First-principles data

With PBEsol, we obtain for TiPd3Si3Ge (Pm) a mean bond length at the Pd site for 10-fold coordination of 2.717 angstrom.
Calculations on ordered AlAs0.25P0.75 (Cm, #8) with PBEsol yield a crystallographic density Dx of 2.719 g/cc, an average nearest-neighbor distance of 2.378 angstrom, a lattice parameter a of 14.47 angstrom, a b-axis lattice constant of 3.900 angstrom, a c-axis length of 6.747 angstrom and a lattice angle β of the conventional cell of 117.8 degrees.
With PBE, we obtain for a phosphorus atom occupying an oxygen lattice site (P_O) (site 6 of 6) in ordered In0.5Ga1.5O3 (Cm, #8) (on 1 of 18 sublattice sites) a net spin magnetization integrated over the cell of 1 μB and a highest spin moment of any atom of 0.334 μB.
Calculations on a bismuth atom occupying a niobium lattice site (Bi_Nb) in NbWS4 (P-6m2, #187) (on 1 of 4 sublattice sites) with PET-OMat-S (machine-learned potential) (remark: doubtful: it includes the strain energy of another functional's geometry) yield a ΔE_sub of 5.35 eV.
Calculations on a (100)-oriented slab of LaGaAl (roughly 13 angstroms thick, using the ordered phase's crystallographic axes, outermost aluminum atoms replaced by tin) with PBE yield a N(E) within ~0.2 eV of EF of 0.934 states/eV per atom.
Calculations on wurtzite AlAs (P63mc, #186) with r²SCAN yield a V/N of 22.9 Å3/atom. In experiments on AlAs (F-43m), the volume is 22.67 Å³/atom (diffraction).
With LDA, we obtain for ordered Al0.5Ga0.5Sb (P-4m2, #115) a Γ-point frequency of the computational cell's topmost phonon branch of 334.4 1/cm and an enthalpy of mixing ΔH_mix from the F-43m end members GaSb and AlSb of 3.572 meV/atom.
Calculations on a 2D form of CrSBr (Pmmn, #59) (number of layers: 1) with LDA yield a conduction band minimum below the vacuum level of 5.47 eV.